Simulation summary

DFT (LDA) run on hexagonal close-packed aluminum finished: volume = 16.0 Å^3/atom; vs observed: Al (Fm-3m): volume = 16.60 Å³/atom (diffraction)
PET-OMat-S (machine-learned potential) run on Sc4Ru2LiCu (space group P4/nmm, #129), superlattice period 2 + 2 finished: Voigt–Reuss–Hill shear modulus = 38.57 GPa, Young's modulus (Voigt–Reuss–Hill average) = 102.3 GPa, Voigt-Reuss-Hill Poisson ratio ν_VRH = 0.326, vL (polycrystal) = 5.223 km/s, isotropic aggregate VS = 2.653 km/s, elastic-constant Debye temperature TD = 343.3 K
DFT-PBEsol run on LiSmTe2 (space group R-3m) finished: volume = 28.6 Å^3/atom
DFT-r2SCAN run on VCrB2 (space group Amm2, #38), superlattice period 1 + 1 finished: volume = 8.6 Å^3/atom
WC run on D023 titanium trialuminide (space group I4/mmm, #139) (remark: doubtful: it includes the strain energy of another functional's geometry) finished: ΔEf = -0.41 eV per atom; vs observed: TiAl3 (DO22, I4/mmm): formation enthalpy = -146.4 kJ/mol, or -0.3793 eV/atom (298 K)
DFT-r2SCAN run on Ba8PbGeP2 (space group P4/mmm, #123), superlattice period 1 + 1 finished: calculated band gap = 0.00 eV
PET-OMAD-S (machine-learned potential) run on Cu4Ge2Se3S3 (space group Pmm2), 1 + 1 superlattice finished: bulk modulus K = 74 GPa
SevenNet-0 (machine-learned potential) run on Co2Ag (space group I4/mmm) (remark: doubtful: it relaxed to a cell whose proportions differ from the given one's by over 8%) finished: ΔEf = 0.18 eV per atom